First-principles data

A neutral missing Te atom in tetragonal Y5SnTe4 (space group No. 87) (30 atoms/cell) was studied in r²SCAN, where its D(E) averaged from about 0.4 eV below to about 0.4 eV above E_F equals 0.490 states/eV per atom.

Within HSE06, S incorporated on the Cl sublattice in monoclinic Sr2CN2ClBr (space group No. 8) (1/6 substitution) is found to have an a-axis length of 9.766 Å, a b-axis length of 4.307 Å, a lattice parameter c of 7.551 Å, an average distance from the impurity site to the 14 nearest atoms of 3.460 Å and a relative change in volume per atom of 0.705 %.

Within rVV10, P incorporated on the Se sublattice in trigonal W2SeTe3 (space group No. 164) (1/8 substitution) (remark: doubtful) is found to have an energy of substitution of 0.9 eV.

A (010)-oriented surface of orthorhombic TiMo3 (space group No. 71) (film 4.4 angstroms in thickness) was studied in r²SCAN, where its surface energy equals 2.8 J/m^2.

In experiments on CrI3 (R-3), the saturation moment per atom is 0.75 μB (SQUID magnetometry). Within r2SCAN+rVV10, low-temperature chromium(III) iodide is found to have a net magnetization of 0.8 μB per atom.

Within PBEsol, a neutral missing Sc atom in rhombohedral SrSc2FeO6 (space group No. 148) (30-atom cell, chemical potentials of the pure elements) is found to have a defect formation enthalpy ΔH_f of 6.9 eV.

Within PBEsol, cubic CoPt3 (space group No. 221) is found to have a ΔE_f of 0.0 eV atom⁻¹.

In the lab, GeO2 (P3221) shows a volume of 13.54 Å³/atom (298 K, diffraction). quartz-type germanium oxide was studied in rigid-ion Morse (force field), where its cell volume per atom equals 17 Å³ per atom.

Within optB88-vdW, C7NH3Se (space group P1) (remark: doubtful) is found to have a m_h* (harmonic average over directions) of 0.553 mₑ.

A (010)-oriented surface of orthorhombic MgHg4SeTe4 (space group No. 44) (film 4.6 angstroms in thickness) was studied in r²SCAN, where its electron affinity equals 4.0 eV.

orthorhombic Y3Pd4Ga4 (space group No. 71) was studied in mBEEF, where its D(E) averaged from about 0.4 eV below to about 0.4 eV above E_F equals 0.532 states/eV per atom.

Within HISS, a (100)-oriented surface of orthorhombic Zr3N2 (space group No. 71) (film 9.8 angstroms in thickness) is found to have a D(E) averaged from about 0.2 eV below to about 0.2 eV above E_F of 0.441 states/eV per atom.

Within r²SCAN, Sr substituting for Ca in a sheet of CaHI (12.5% Sr) is found to have an ionisation energy of 6.8 eV.

A (11-20)-oriented surface of rhombohedral Mg2YCu2Ge2 (space group No. 166) (film 10.5 angstroms in thickness) was studied in BEEF-vdW, where its D(E) averaged from about 0.2 eV below to about 0.2 eV above E_F equals 0.327 states/eV per atom.

Within HSE06, the (110) surface of Sn2OFBr (space group Cmme) (5.1 Å film) is found to have an average nearest-neighbor distance ⟨d_NN⟩ of 2.240 Å, a height difference between the highest and lowest nuclei in the film of 3.101 Å and a minimum interatomic distance of 2.049 Å.

Al incorporated on the Ga sublattice in rhombohedral In5Ga3As8 (space group No. 146) (1/6 substitution) was studied in BEEF-vdW (remark: doubtful: it includes the strain energy of another functional's geometry), where its energy of substitution equals -0.2 eV.